DFT results

Q: What does r2SCAN meta-GGA give for Ag₄MgP₂ (space group P4₂/mnm) (remark: doubtful)?
A: The density of states N(E) averaged over approximately E_F ± 0.4 eV is 0.105 states/eV per atom.

Q: What does r2SCAN+D3(BJ) give for C₆H₄S₄ (space group P2₁/c) (at 1.5 GPa)?
A: The V/N is 12.4 A^3/atom.
As measured, C6H4S4 (P21/c) at ambient pressure has a volume of 13.96 Å³/atom (150 K, diffraction).

Q: What does r2SCAN meta-GGA give for NiW (space group Pmma)?
A: The minimum optical phonon frequency ω_min at the Γ point (imaginary modes negative) is 50.82 cm⁻¹.

Q: What does EAM (force field) give for Co3Pt2Ni3 (space group R-3m)?
A: The minimum optical phonon frequency ω_min at the Γ point (imaginary modes negative) is 79.55 cm⁻¹.

Q: What does MACE-MPA-0 (machine-learned potential) give for Co₈NbTiW₂ (space group P3m1)?
A: The minimum optical phonon frequency ω_min at the Γ point (imaginary modes negative) is 66.91 cm⁻¹.

Task: estimate the DFT (PBEsol) result for Co₂Nb (space group P6₃/mmc) (-1% uniaxial strain along [0001]).
Answer: magnetization M 0.27 μB/atom

Q: What does PET-OMat-S (machine-learned potential) give for Al₅NiRu₄ (space group P3m1)?
A: The minimum optical phonon frequency ω_min at the Γ point (imaginary modes negative) is 39.06 cm⁻¹.

Task: estimate the DFT-LDA result for Pb₄S₃Se₂Sn (space group I4/mmm).
Answer: V/N 26.2 A^3/atom

Task: estimate the HSE06 hybrid DFT result for Sn2AlTaO6 (space group R-3) (on the lattice of Ge2AlTaO6).
Answer: calculated min. direct gap 2.904 eV

Task: estimate the MACE-MPA-0 (machine-learned potential) result for Co₅Fe₂Ni₃ (space group C2/m).
Answer: V/N 11.2 A^3/atom

Q: What does PET-OMat-S (machine-learned potential) give for AgMnAuAsTe4 (space group I-4)?
A: The formation energy from the elements is -0.02 eV atom⁻¹.

Task: estimate the GAM result for ordered GaP₀.₄As₀.₂Sb₀.₄ (space group R3m) (on the lattice of Al5P2AsSb2).
Answer: calculated band gap E_g 0.00 eV